Calculated properties

Calculations on AuCuSn₈ [C222] with PET-OMat-S (machine-learned potential) yield an E_f of 0.0 eV atom⁻¹.

In the lab, MgF2 (P42/mnm) shows a formation enthalpy of -1124 kJ/mol (quoted CODATA key value). Calculations on rutile MgF2 [P42/mnm] with PBEsol+D3 yield an E_f of -3.6 eV atom⁻¹.

With PBE, we obtain for ordered Ge₀.₅Sn₀.₂₅Si₀.₂₅O₂ [Pmmm] (remark: doubtful: it includes the strain energy of another functional's geometry) an E_f of -1.7 eV atom⁻¹.

Calculations on BiRuO3 [R3c] with PBEsol yield an E_f of -1.0 eV atom⁻¹.

Experiment gives HfO2 (monoclinic, P21/c) a formation enthalpy of -1144.7 kJ/mol (298 K). Calculations on rutile HfO₂ with RPBE (remark: doubtful: it includes the strain energy of another functional's geometry) yield an E_f of -3.4 eV atom⁻¹.

With LDA, we obtain for ordered SnSSe₀.₅Te₀.₅ [Cm] an E_f of -0.3 eV atom⁻¹.

Calculations on a nanosheet of NbWS₂Se₂ [Cm] (thickness 1 layer) with PET-OMAD-S (machine-learned potential) (remark: doubtful: it includes the strain energy of another functional's geometry) yield an E_f of -0.9 eV atom⁻¹.

When NiTe (hexagonal, P63/mmc) is measured, the formation enthalpy is -35.6 kJ/mol (298 K). With PBE+D3(BJ), we obtain for NiTe [R-3m] an E_f of -0.2 eV atom⁻¹.

Calculations on ordered Hf₀.₇₅Ti₀.₂₅N [Pm3̄m] with PET-OMAD-S (machine-learned potential) yield an E_f of -1.9 eV atom⁻¹.

With PBEsol, we obtain for Ga₂AlAs₂Sb [Imm2] an E_f of -0.2 eV atom⁻¹.

Calculations on Janus PtSSe [P3m1] with LDA yield an E_f of -0.5 eV atom⁻¹.

With PBEsol, we obtain for Hf2TaNb2CN4 [Cm] an E_f of -1.4 eV atom⁻¹.

Calculations on a sheet of AlB3N4 with r²SCAN yield an E_f of -1.1 eV atom⁻¹.

Calculations on ordered NiGe₀.₅Si₀.₅ [Pmn2₁] with PBEsol yield an E_f of -0.5 eV atom⁻¹.

Experiment gives TaC (Fm-3m) a formation enthalpy of -144.63 kJ/mol (298 K). With PBEsol, we obtain for TaC [P6₃mc] (remark: doubtful: it includes the strain energy of another functional's geometry) an E_f of -0.1 eV atom⁻¹.

Calculations on NiPb₃P₄ [I4̄2m] with r²SCAN (remark: doubtful: it includes the strain energy of another functional's geometry) yield an E_f of 0.1 eV atom⁻¹.

Calculations on NbMoS₃Se [Cm] with LDA (remark: doubtful: it includes the strain energy of another functional's geometry) yield an E_f of -1.1 eV atom⁻¹.

Calculations on Ir₃Pt [P6₃/mmc] with rVV10 (remark: doubtful: it includes the strain energy of another functional's geometry) yield an E_f of 0.2 eV atom⁻¹.

With SevenNet-0 (machine-learned potential), we obtain for Nb₄CrN₅ [I4/mmm] (remark: not the ground state) an E_f of -0.9 eV atom⁻¹.

Calculations on BaSr2Sn3O9 [P-3m1] with PBE yield an E_f of -2.2 eV atom⁻¹.

Calculations on AgTeSe₂ [I4/mmm] with r2SCAN+D4 yield an E_f of 0.0 eV atom⁻¹.

Calculations on Ge2Bi2Se5 [P-3m1] with r²SCAN (remark: doubtful: it includes the strain energy of another functional's geometry) yield an E_f of -0.3 eV atom⁻¹.

With PET-OMAD-S (machine-learned potential), we obtain for TaTe₂ [P6₃mc] (remark: doubtful: it includes the strain energy of another functional's geometry) an E_f of -0.4 eV atom⁻¹.

Calculations on ordered Hf₀.₅Zr₀.₅N [P4/mmm] with PBE (remark: doubtful: it includes the strain energy of another functional's geometry) yield an E_f of -1.8 eV atom⁻¹.

Calculations on ordered InAs₀.₂₅P₀.₇₅ [P4̄3m] with PBEsol yield an E_f of -0.2 eV atom⁻¹.

In experiments on GaAs (F-43m), the formation enthalpy is -71 kJ/mol (298 K). With r2SCAN+D3(BJ)+SOC, we obtain for zinc-blende GaAs (remark: doubtful: it includes the strain energy of another functional's geometry) an E_f of -0.4 eV atom⁻¹.

Calculations on Ir₂ZnSi₂ [P3̄m1] with PET-MAD-S 1.6 (machine-learned potential) (remark: doubtful: it relaxed to a cell whose proportions differ from the given one's by over 8%) yield an E_f of -0.5 eV atom⁻¹.

With PBE+D3(BJ), we obtain for ordered Ge₀.₅Si₀.₅O₂ [C2] an E_f of -2.1 eV atom⁻¹.

With PET-OMAD-S (machine-learned potential), we obtain for a nanosheet of 1T-PtSe₂ [P3̄m1] (thickness 1 layer) (remark: doubtful: it includes the strain energy of another functional's geometry) an E_f of -0.4 eV atom⁻¹.

Calculations on HfZrSnSe₆ [P312] with optB88-vdW (remark: doubtful: it includes the strain energy of another functional's geometry) yield an E_f of -1.0 eV atom⁻¹.

With LDA, we obtain for PtPdGeSi [Pmc2₁] (remark: doubtful: it includes the strain energy of another functional's geometry) an E_f of -0.6 eV atom⁻¹.

With PBEsol, we obtain for MoP [P6̄m2] an E_f of -0.8 eV atom⁻¹.